When copper at the magnesium position (CuMg) (site 2 of 2) in Zn3CdMg2S6 (space group P3m1) (1 out of 6) is calculated with PBE, the lattice constant a is 3.940 Å, the lattice constant c is 19.48 Å, the mean distance from the doped site to its 4 nearest neighbours is 2.324 Å and the change in volume per atom is -1.334 %.

Measurements on RhNiAs (P4/nmm) find a volume of 12.93 Å³/atom (diffraction). When RhNiAs (space group P4/nmm) is calculated with SevenNet-l3i5 (machine-learned potential), the volume is 13 Å³ per atom.